First-principles data

compound  symmetry  system  method  remark  result  experimental value
trigonal SnPt2S2Se4  No. 164  -  HSE06+D3(BJ)  -  calculated electronic band gap 0.30 eV  -
orthorhombic MnGaNO  No. 29  -  DFT-PBEsol  not the ground state; doubtful  n(589 nm) 2.465  -
hexagonal Ti6CuP2  No. 189  -  hybrid DFT (HSE06)  -  calculated electronic band gap 0.00 eV  -
In3AlN4  Cm  -  GFN1-xTB (tight binding)  -  cell volume per atom 16.1 Å³ per atom  -
NTe  Cmcm  started as P21/c  r²SCAN+rVV10  -  density of states within about 0.4 eV of the Fermi energy 0.206 states/eV per atom; energy relative to the Cmcm phase -1.54 meV/atom  -
tetragonal Cu4Si  No. 87  -  r²SCAN+D3(BJ)-ATM  -  density of states within about 0.2 eV of the Fermi energy 0.244 states/eV per atom  -
orthorhombic AgAuBi8  No. 21  -  DFT-PBEsol  doubtful  density of states within about 0.2 eV of the Fermi energy 0.412 states/eV per atom  -
hexagonal Ca5Ir3S12  No. 189  +0.8% uniaxial strain along [1-100]  DFT (r2SCAN)  -  cell volume per atom 20.4 Å³ per atom  -
monoclinic V3Rh2  No. 15  -  optPBE-vdW  doubtful: it includes the strain energy of another functional's geometry  formation energy -0.23 eV atom⁻¹  -
monoclinic Na6CdSn2  No. 12  -2% biaxial strain in the (100) plane  PET-MAD-S 1.6 (machine-learned potential)  -  cell volume per atom 28.0 Å³ per atom  -
triclinic Al5GaN5As  No. 1  +2.4% biaxial strain in the (001) plane  r²SCAN+D3(BJ)-ATM  -  cell volume per atom 12.4 Å³ per atom  -
triclinic Sn6H16O4P2  No. 2  +1.5% biaxial strain in the (100) plane  HSE06+D3  -  cell volume per atom 16.6 Å³ per atom  -
hexagonal Sc2Mn3Fe  No. 194  -  SevenNet-l3i5 (machine-learned potential)  -  cell volume per atom 14.1 Å³ per atom  -
cubic Mo15Co  No. 221  -  EAM (force field)  -  longitudinal sound velocity v_l (polycrystalline) 6.299 km s⁻¹; transverse sound velocity v_t of the polycrystalline aggregate 3.405 km s⁻¹; elastic Debye temperature θ_D 454.1 K  -
tetragonal ordered MnGa0.5Al0.5  No. 123  -  hybrid DFT (HSE06)  -  calculated electronic band gap 0.00 eV  -
Mo3Pt3Co2  Pmm2  +3% shear strain between [001] and [100]  rMS-RPBEl  -  density of states within about 0.2 eV of the Fermi energy 0.801 states/eV per atom; spin polarization near E_F -15.35 %; largest atomic spin magnetic moment 1.706 μ_B  -
cubic CmPt2  No. 227  at 3 GPa  hybrid DFT (HSE06)  -  cell volume per atom 18.7 Å³ per atom  -
Mn3Sn  P63/mmc  at 4 GPa  DFT (LDA)  -  density of states within about 0.2 eV of the Fermi energy 1.483 states/eV per atom; spin polarization near E_F 61.05 %; largest atomic spin magnetic moment 1.367 μ_B  Mn3Sn (P63/mmc) at ambient pressure: ordered moment 3 μB (for Mn, by neutron diffraction)
monoclinic Sc2Hf2Pd9Pt3  No. 8  -  PET-OMat-S (machine-learned potential)  without LO-TO splitting  maximum zone-center phonon frequency (no LO-TO splitting) 217 cm-1  -
rhombohedral AgCo2Sn4  No. 166  -  DFT (r2SCAN)  -  theoretical density 8.495 g/cm³; average nearest-neighbor distance ⟨d_NN⟩ 2.619 Å; length of lattice vector a 4.174 Å; c-axis length 27.22 Å; average nearest-neighbor distance at the 8-coordinate Co site 2.636 Å  -
MgHgZn3Te5  Imm2  -  PET-MAD-S 1.6 (machine-learned potential)  -  bulk elastic modulus 43 GPa  -
La2O3  Pnma  +0.5% biaxial strain in the (100) plane  DFT (r2SCAN)  -  reciprocal of the direction-averaged inverse hole effective mass 2.502 mₑ; total energy per atom referenced to zero strain 0.383 meV/atom; avg. in-plane stress (+ = tension) 0.908 GPa  -
orthorhombic ordered Sn0.75Si0.25O2  No. 21  -  hybrid DFT (HSE06)  -  calculated electronic band gap 3.61 eV  -
tetragonal Ti4O5  No. 87  +2% uniaxial strain along [001]  DFT (r2SCAN)  -  cell volume per atom 10.1 Å³ per atom  -
rhombohedral Co3Zn  No. 166  -  PET-OMat-S (machine-learned potential)  -  bulk elastic modulus 149 GPa  -
CH3N3O2Se  P-1  -  rVV10  -  cell volume per atom 11.8 Å³ per atom  -
hexagonal CoPdS2  No. 187  -  hybrid DFT (HSE06)  -  calculated electronic band gap 0.00 eV  -
tetragonal C3H9In  No. 86  at 3 GPa  DD-r²SCANH+SOC  -  calculated minimum direct energy gap 6.069 eV  -
tetragonal ordered Cd0.5Mg0.5S0.5Te0.5  No. 119  -  PBEsol+D3(BJ)  -  density of states within about 0.2 eV of the Fermi energy 0.123 states/eV per atom  -
monoclinic C8H18N2Te4  No. 12  at 2 GPa  rVV10  without LO-TO splitting  maximum zone-center phonon frequency (no LO-TO splitting) 3050 cm-1  -
monoclinic CeY3Rh4P4  No. 5  +2% biaxial strain in the (001) plane, other dimensions held  DFT-PBEsol  doubtful: the average over energy may be far from the value at the Fermi level itself, and can even change the other way  density of states within about 0.4 eV of the Fermi energy 1.014 states/eV per atom  -
cubic SrCu3Ge4O12  No. 204  -  DFT (r2SCAN)  -  Hill-averaged shear modulus G_H 136.9 GPa; VRH Young's modulus 342.4 GPa; single-crystal elastic constant C12 133.6 GPa; single-crystal elastic constant C44 133.5 GPa; largest atomic spin magnetic moment 0.660 μ_B; transverse sound velocity v_t of the polycrystalline aggregate 4.565 km s⁻¹  -